Computed values

TiPI [P3m1], nanosheet, 2-layer | LDA | calculated band gap: 0.0 eV
PbCdBr4 [P2/m], sheet, 1 layer | HSE06@PBE | calculated band gap: 3.8 eV
MoO₂Br₂ (molybdenum dibromide dioxide) [Cc] | HSE06@PBE | calculated band gap: 2.3 eV
AlScYN₃ [Imm2] | rev-vdW-DF2 | calculated band gap: 0.6 eV
Cu₂S (copper(I) sulfide) [P4₃2₁2], (001)-oriented surface, 5.2 Å slab | HSE06 | calculated band gap: 2.2 eV; vs observed: bulk Cu2S (γ): band gap = 1.21 eV (300 K, bulk sample, transmission and reflection)
NaFeO₂ (sodium ferrite) [R3̄m], (112̄0)-oriented surface, 8.6 Å slab | RPBE | calculated band gap: 0.0 eV
vacancy-ordered double perovskite cesium hexabromostannate [Fm3̄m] | HSE06@PBE | calculated band gap: 2.5 eV
Ga₃PAsSb [P3m1] | PBE+D3(BJ) | calculated band gap: 0.0 eV
Al₂GaInSb₄ [Pm] | HSE06@PBE | calculated band gap: 0.8 eV
2H-WTe2 [P63/mmc] | HSE06@PBE | calculated band gap: 1.2 eV; vs observed: WTe2 (1T' monolayer, Pmn21): band gap = 0.06 eV (monolayer, film, ARPES)
SnPtSeS3, sheet | PBE0@PBE | calculated band gap: 2.4 eV
(101̄0)-oriented wurtzite gallium arsenide surface, 3.4 Å slab | RPBE+D3 | calculated band gap: 2.0 eV; vs observed: bulk GaAs (F-43m): band gap = 1.43 eV (bulk)